Calculated properties

At the PBEsol+U level, TiVAl2O6 (R-3) shows a highest spin magnetic moment among all atomic sites of 2.367 μB.
According to PBE, Cr2 Se4 Zn1 (Fd-3m, #227) has a highest spin magnetic moment among all atomic sites of 2.964 μB. Experiment gives Cr2 Se4 Zn1 (Fd-3m) an ordered moment of 3.04 μB (for Cr, 1.5 K, powder neutron diffraction).
According to HSE06, a two-dimensional crystal of CrOBr (chromium oxybromide) has a highest spin magnetic moment among all atomic sites of 2.918 μB.
According to PBEsol, the (11-20) surface of VC (P-6m2) (7.0 Å film) has a highest spin magnetic moment among all atomic sites of 0.000 μB.
At the HSE06 level, Mn1 S2 Zn1 (P4/mmm, #123) shows a highest spin magnetic moment among all atomic sites of 4.320 μB.
According to LDA, Hg1 Mn1 Se1 Te1 (11-20) (P3m1, #156) (6.6 Å film) (remark: not the ground state) has a highest spin magnetic moment among all atomic sites of 4.726 μB.
At the WC level, Br8 Cs4 Fe1 Li1 (P4/mmm, #123) (remark: doubtful: the moment doesn't fit the electron count, so bands are partly filled on this k-mesh) shows a highest spin magnetic moment among all atomic sites of 2.668 μB.
At the WC level, the (111) surface of GdTl3 (Pm-3m) (5.5 Å film) shows a highest spin magnetic moment among all atomic sites of 6.893 μB.
At the RPBE+U level, wolframite-type manganese molybdate shows a highest spin magnetic moment among all atomic sites of 4.528 μB.
According to HSE03, a neutral missing La atom (v<sub>La</sub>) in Cs1 La1 Te3 Zn1 (Cmcm, #63) (36-atom cell) has a highest spin magnetic moment among all atomic sites of 0.361 μB.
At the PBE level, a substitutional N impurity at the O site (N<sub>O</sub>) (site 2 of 3) in monoclinic indium germanate (14.3% N) (remark: doubtful) shows a highest spin magnetic moment among all atomic sites of 0.294 μB.
According to PBEsol, bcc iron (111) (4.9 Å film) has a highest spin magnetic moment among all atomic sites of 2.804 μB.
At the r2SCAN level, K1 Li1 Mn1 O2 (C2/m, #12) shows a highest spin magnetic moment among all atomic sites of 4.328 μB.
According to PBE, lithium niobate-type TiFeO<sub>3</sub> has a highest spin magnetic moment among all atomic sites of 3.429 μB. In experiments on TiFeO3 (ilmenite, R-3), the ordered moment is 4 μB (for Fe).
At the PW91 level, the (100) surface of K4IrO4 (I4/m) (11.7 Å film) shows a highest spin magnetic moment among all atomic sites of 1.576 μB.
According to PBE, a two-dimensional crystal of Mo1 Re1 S4 Se4 W2 has a highest spin magnetic moment among all atomic sites of 0.313 μB.
At the LDA level, a neutral missing Cl atom (v<sub>Cl</sub>) in Ca1 Cl1 F1 (P4/nmm, #129) (under +0.75% of biaxial strain in the (001) plane, 24-atom cell) shows a highest spin magnetic moment among all atomic sites of 0.037 μB.
At the revPBE level, a neutral Al-on-As antisite (Al<sub>As</sub>) (next to 1 Al and 3 In) in ordered In<sub>0.4</sub>Ga<sub>0.4</sub>Al<sub>0.2</sub>As (R3m, #160) (40-atom cell) shows a highest spin magnetic moment among all atomic sites of 0.000 μB.
According to r2SCAN+rVV10, a substitutional Bi impurity at the Se site (Bi<sub>Se</sub>) (next to 3 Mo) in ordered Mo<sub>0.5</sub>W<sub>0.5</sub>Se<sub>2</sub> (P-6m2, #187) (1 in 16) has a highest spin magnetic moment among all atomic sites of 0.120 μB.
At the LAK level, a substitutional Si impurity at the Sb site (Si<sub>Sb</sub>) in a sheet of Bi1 Sb1 Se1 Te2 (1 in 4) shows a highest spin magnetic moment among all atomic sites of 0.183 μB.
At the LDA level, MnZrO3 (R-3) shows a highest spin magnetic moment among all atomic sites of 4.679 μB.
According to rev-vdW-DF2, Br1 I1 Ni1 (R3m, #160) has a highest spin magnetic moment among all atomic sites of 1.268 μB.
According to PBE0, a substitutional Ge impurity at the Sb site (Ge<sub>Sb</sub>) in Bi1 Sb1 Se3 (R3m, #160) (1 in 7) has a highest spin magnetic moment among all atomic sites of 0.055 μB.
According to PBE, β-copper pyrophosphate (110) (C2/m, #12) (10.4 Å film) has a highest spin magnetic moment among all atomic sites of 0.649 μB.
At the PBE+D3(BJ) level, Cl substituting for Te (site 3 of 4) in MoTe4Br (P-1) (1 in 16) shows a highest spin magnetic moment among all atomic sites of 0.267 μB.
According to LAK, Co2 O5 Sr2 (P4/mmm, #123) has a highest spin magnetic moment among all atomic sites of 2.901 μB. In experiments on SrCoO2.5 (Ima2), the ordered moment is 3.12 μB (for Co, give or take 0.13, the larger of two, on the octahedral site, at 10 K, by neutron diffraction, on a powder).
According to HSE06, Bi1 O6 Ru2 Ti1 (R3, #146) has a highest spin magnetic moment among all atomic sites of 0.701 μB.
At the PBEsol level, Ba2 F2 Mn2 O1 Se2 (I4/mmm, #139) shows a highest spin magnetic moment among all atomic sites of 3.837 μB.
At the mBJ level, a neutral O self-interstitial (O<sub>i</sub>) in paraelectric cesium dihydrogen phosphate (32-atom cell) (remark: doubtful: the cell's symmetry or starting geometry may have kept it from a lower structure) shows a highest spin magnetic moment among all atomic sites of 1.493 μB.
At the RPBE level, a substitutional Sb impurity at the Si site (Sb<sub>Si</sub>) in O6 Si2 Ti1 (C222, #21) (25% Sb) shows a highest spin magnetic moment among all atomic sites of 0.108 μB.
At the WC level, Mo1 O6 Ta1 V2 (R3, #146) (remark: doubtful) shows a highest spin magnetic moment among all atomic sites of 1.781 μB.
At the PBE+U level, Br2 Cu1 H4 O4 Pb2 (P4mm, #99) shows a highest spin magnetic moment among all atomic sites of 0.704 μB.